Ir$_3$PtB (#164), (0001) slab by DFT (r2SCAN) => specific surface energy 1.76 J/m²
10 nm film of Al$_9$Ga$_{11}$In$_{16}$N$_{36}$ doped with barium by drift-diffusion with HSE06 capture coefficients and radiative matrix elements => common logarithm of the IQE at 10 amperes per square centimeter -0.000109 %
Pt3SmSi (P4mm, #99) by DFT (r2SCAN) (remark: 4f levels left out) => computed electronic band gap 0.00 eV [observed: band gap 0 eV (metallic, no gap)]
Ge, doped with 10^20.45 cm⁻³ Ga, grown at 700 °C with 10^−4 bar of hydrogen, annealed at 600 °C by HSE (25% exact exchange in Si, 33% in Ge) defect energies in mass action (remark: an upper limit) => log10 of the number of compensating elementary charges per cm³ 12
TiSeBr (#11) by r2SCAN+rVV10 => layer exfoliation energy 17.4 meV/Å^2
TiPtIn (#216) by r2SCAN+rVV10 => atomic volume 19.9 Å³ per atom
Ni$_2$ZnGe (#225), (331) slab, spin polarisation off by DFT (PBE) => specific surface energy 1.08 J/m²
KPa$_4$Sb$_5$ (#166), (0001) slab by DFT (PBE) => specific surface energy 0.38 J/m²
IrB$_2$ (#194), (10$\bar{1}$0) slab by r2SCAN+rVV10 => specific surface energy 1.90 J/m²
Li$_8$Pd$_5$H$_6$ (#139), (001) slab by DFT (r2SCAN) => WF 2.06 eV
CaYPd$_2$ (#225), (110) slab by DFT (PBE) => WF 3.04 eV
TlSn$_2$F$_5$ (#11) by hybrid DFT (HSE06) => computed electronic band gap 4.06 eV
LaIr4B4 (P42/n), pH: 7 by a Pourbaix diagram (r2SCAN, with tabulated energies of ions and oxides) => ΔG$_{pbx}$ (pH 7, 0 V) 1.40 eV per atom, fraction of atoms, not counting oxygen and hydrogen, that pass into solution or the gas phase at pH 7 and a potential of 0 V 56 %, PBR based on oxygen-containing solid products (pH 7, 0 V) 0.0
SiC (polytype 4H, dopant Al, dopant concentration 10^17.7/cm³, growth temp. 1500 °C, anion share 1) by HSE06 defect energies in mass action => log10 hole carrier concentration (cm-3) 16.84, log10 of the solubility limit in cm⁻³ 19.28, supersaturation of the dopant -1.06 eV
LiAl$_3$Ti$_2$O$_9$ (#12) by DFT (r2SCAN) => magnetization M 0.00 μB/atom
Si: the Si(001) surface with 2 F and 2 O added, structure 8edf5f by our DFT code (PBEsol) => total energy change from the initial state -0.91 eV
GaAs: GaAs with 2 N and 1 O added, and 1 As removed, in charge state +1, structure daaf36 by our DFT code (PBEsol) => total energy change from the initial state -1.45 eV
Ba$_3$MgS$_3$Br$_2$ (#193) by DFT (r2SCAN) => atomic volume 27.8 Å³ per atom
GaAs, doped with 10^16.4 cm⁻³ Zn, grown at 675 °C with anion share 0.38 and 10^−1 bar of hydrogen, annealed at 400 °C by our DFT code (r2SCAN) => log10 hole carrier concentration (cm-3) 16.39, acceptor level above the valence band maximum 0.0222 eV, supersaturation of the dopant -1.32 eV
CaNiF$_6$ (#148) by DFT (r2SCAN) => formation energy per atom -2.68 eV per atom
1T-PtTe$_2$ by vdW-DF-cx => computed electronic band gap 0.00 eV [observed: PtTe2 (1T monolayer, P-3m1): band gap 0.51 eV (monolayer, film, scanning tunneling spectroscopy)]
Ti$_2$Pd$_2$In (#127) by DFT (PBE) => atomic volume 17.3 Å³ per atom
YRe2BC (Cmcm) by DFT (r2SCAN) => magnetization M 0.00 μB/atom
GeO$_2$ grown in a hydrogen ambient (10^−0.5 bar, 1300 °C, anion share 1) with Ga at a doping level of 10^19.3 cm⁻³ and given a post-growth anneal at 1100 °C by our DFT code (r2SCAN) (remark: hydrogen from H2 or its compound with the anion, whichever gives it the lower chemical potential) => Fermi level at 300 K 0.0544 eV, acceptor level above the valence band maximum 0.112 eV, log10 of the number of compensating elementary charges per cm³ 12.71, log10 of the solubility limit in cm⁻³ 20.78, supersaturation of the dopant -0.997 eV
mercury in Al$_{14}$Ga$_{20}$In$_2$N$_{36}$ by VASP (HSE06 on PBE+U geometries) => capture barrier for holes 0.584 eV, radiative electron capture coefficient 0.296 10⁻¹³ cm³/s
Ba$_2$ZnCl$_6$ (#4) by a hybrid's calculation of manganese's light (HSE06 ΔSCF on r2SCAN+U's structure, scaled to measurement) => Mn²⁺ emission energy 1.92 eV
GaAs doped to 10^18.05 cm⁻³ with beryllium and grown at 700 °C with the anion chemical potential a fraction 0.9 of the way from the anion-poor to the anion-rich limit by VASP (PBEsol with hybrid band edges) => log10 hole carrier concentration (cm-3) 18.01, log10 of the solubility limit in cm⁻³ 19.72, supersaturation of the dopant -0.658 eV
Cu3Au (L12) at Au richness 1 by VASP (PBEsol) => averaged work function 5.00 eV, workfunction spread 37 meV, mean surface stress ⟨f⟩ -0.916 N/m
NaTaMoO6 (Ima2) by r2SCAN+U => formation energy per atom -2.48 eV per atom
C15 NaAu$_2$ by DFT (r2SCAN) => magnetization M 0.00 μB/atom
LiPtBi (#129) by r2SCAN+rVV10 => formation energy per atom -0.43 eV per atom
Zr$_3$Nb$_2$Al$_3$ (#193) by DFT (r2SCAN) => crystallographic density D$_x$ 5.80 g/cc, ΔE vs. competing phases 13 meV/atom, cohesive energy per atom 5.51 eV per atom, density of states at the Fermi level 0.78 per eV per atom